Computed values

Pb7Sn3 [C2/m]
functional: HSE06
V/N: 29.9 Å^3/atom

LaRu2Zn3 [P6/mmm]
functional: r2SCAN+SOC
V/N: 17.1 Å^3/atom

monoclinic WTa5 [C2/m]
functional: OFR2
V/N: 17.4 Å^3/atom

hexagonal Rh3BaB2 [P6/mmm], -2% (0001) biaxial strain
functional: mBEEF
V/N: 13.5 Å^3/atom

Ca2LaTaO6 [R-3], at 20 GPa
functional: HSE06
V/N: 12.8 Å^3/atom

β-tin, -1% (110) biaxial strain
functional: PBEsol+D3(BJ)
V/N: 25.5 Å^3/atom
observed: unstrained Sn (I41/amd): volume = 27.05 Å³/atom (diffraction)

Al3PSb2 [Imm2]
functional: PET-OMat-S (machine-learned potential)
V/N: 26.7 Å^3/atom

trigonal Mo2Ge [P-31m]
functional: GGA-PBEsol
V/N: 18.1 Å^3/atom

Ag2PAsO6 [P-1]
functional: GGA-PBEsol
V/N: 12.0 Å^3/atom

Al5P2Sb3 [I-4m2]
functional: r²SCAN
V/N: 25.6 Å^3/atom

LaRu2SiAs [I4mm], -1% biaxial strain in the (001) plane
functional: HSE06
V/N: 17.7 Å^3/atom

rhombohedral KIBr2 [R-3m]
functional: PBEsol+D4
V/N: 33.6 Å^3/atom

NaO3 [P21]
functional: r²SCAN
V/N: 13.0 Å^3/atom
observed: NaO3 (Imm2): volume = 13.33 Å³/atom (diffraction)

tetragonal CuPtBa2N [P4/mmm]
functional: MACE-MPA-0 (machine-learned potential)
V/N: 26.0 Å^3/atom

Zn2SiO4 [I-42m], at 12 GPa
functional: LDA
V/N: 10.8 Å^3/atom
observed: Zn2SiO4 (R-3) at ambient pressure: volume = 12.46 Å³/atom (diffraction)

orthorhombic TaSr2NO3 [Cmcm], -2.4% (010) biaxial strain
functional: r2SCAN+rVV10
V/N: 14.2 Å^3/atom